Calculated properties

At the HSE06 level, Cs$_{4}$Mg$_{3}$Cd$_{3}$Te$_{8}$ [I222] shows a calculated band gap E$_{g}$ of 2.92 eV.

At the r2SCAN+U level, Zn$_{6}$Ni$_{23}$FeO$_{30}$ [Cm] shows a net spin moment of 0.03 μB per atom.

According to r2SCAN+rVV10, Ag$_{2}$TiS$_{3}$ [P31m] has an incompressibility of 79 GPa.

At the DD-r2SCANH with spin-orbit coupling level, LuWO$_{4}$Cl [P$\bar{1}$] shows a DD-r²SCANH E$_{g}$(min. direct) − E$_{g}$(fundamental) of 0.27 eV.

According to r2SCAN+rVV10, Zn$_{2}$Pt$_{2}$W$_{3}$MoS$_{16}$ [Cmm2] has a net spin moment of 0.00 μB per atom.

According to r2SCAN, Vac$_\text{Ag}^{0}$ in Ag$_{3}$Hg(AsO$_{4}$)Te [P2$_{1}$3] has a vacancy-induced change in total magnetic moment of 0.81 Bohr magnetons.

According to r2SCAN+rVV10, MnPd$_{15}$Se$_{32}$ [P1] has a formation energy per atom of -0.32 eV per atom.

At the r2SCAN+rVV10 level, Bi2CdO4 [R-3m] shows a formation energy per atom of -1.17 eV per atom.

According to a hybrid's calculation of manganese's light (HSE06 ΔSCF on r2SCAN+U's structure, scaled to measurement), Mg$_{4}$(SO$_{4}$)$_{3}$(SeO$_{4}$) [P$\bar{4}$m2] has an emission energy E$_{em}$ of Mn²⁺ of 2.57 eV.

According to r2SCAN+rVV10, H$_\text{i}$ in Sc$_{5}$BiSb$_{4}$ [I4/m] has a binding energy for single-H insertion of -1.00 eV, a volume change on inserting one H atom of 2.3 Å^3 and a ΔM$_{tot}$ of the cell on adding one H atom of 0.00 Bohr magnetons.

According to r2SCAN+U+rVV10, K$_{2}$Ni$_{7}$O$_{14}$ [R$\bar{3}$] has a cell volume per atom of 12.9 Å³ per atom.

According to r2SCAN, CaCu$_{3}$Pt$_{2}$Ru$_{2}$O$_{12}$ [Pmmn] has a formation energy per atom of -1.10 eV per atom.

According to r2SCAN, ruthenium diboride (RuB$_{2}$) [R$\bar{3}$m] has a cell volume per atom of 8.9 Å³ per atom. As measured, RuB2 (Pmmn) has a volume of 8.97 Å³/atom (diffraction).

At the r2SCAN level, a (10$\bar{1}$0)-oriented surface of Hf$_{2}$Hg [P6$_{3}$/mmc] shows a work function Φ of 4.03 eV.

At the r2SCAN level, Tc3Co [R-3m] shows a cell volume per atom of 13.2 Å³ per atom.

At the r2SCAN+U level, iron(III) oxide (Fe$_{2}$O$_{3}$) [C2/c] (remark: with most of the surface rearranged) shows a weighted surface energy of the Wulff shape of 1.10 J m⁻², a largest {hkl} Wulff area fraction of 44 % and an elongation of the Wulff shape of 1.02. In the lab, Fe2O3 (haematite, R-3c) shows a mean surface energy of 1.357 J/m² (surface free energy in vacuo).

According to HSE06, MgAl2O4 [Cmcm] has a calculated band gap E$_{g}$ of 7.13 eV.

At the r2SCAN level, LiCuO [I4/mmm] shows a calculated band gap E$_{g}$ of 1.49 eV.

At the r2SCAN level, CdZn$_{2}$SiAs$_{2}$S$_{2}$ [P$\bar{4}$m2] shows a cell volume per atom of 21.9 Å³ per atom.

At the r2SCAN level, a (100)-oriented surface of MnOs$_{2}$ [P2/m] shows an E$_{surf}$ of 2.73 J m⁻².

At the r2SCAN level, MgPt$_{4}$P [P4/mmm] shows a cell volume per atom of 16.6 Å³ per atom.

According to HSE06 without dispersion (on r2SCAN+rVV10's structures), BiMnSbSeS3 [Cmc21] (scheme: MBD-FI, parts: layers) has a HSE06 exfoliation energy without dispersion correction of 5.9 meV Å⁻².

At the r2SCAN level, Sc$_{3}$Nb$_{6}$C$_{8}$ [P$\bar{3}$1m] shows a density of 6.25 g/cc, an energy above the convex hull of competing phases of 75 meV atom⁻¹, a cohesive energy per atom of 7.25 eV per atom and a density of states at the Fermi energy of 0.36 per eV per atom.

According to r2SCAN, a (0001)-oriented surface of Dy$_{31}$SbO$_{48}$ [R3] has an E$_{surf}$ of 1.11 J m⁻².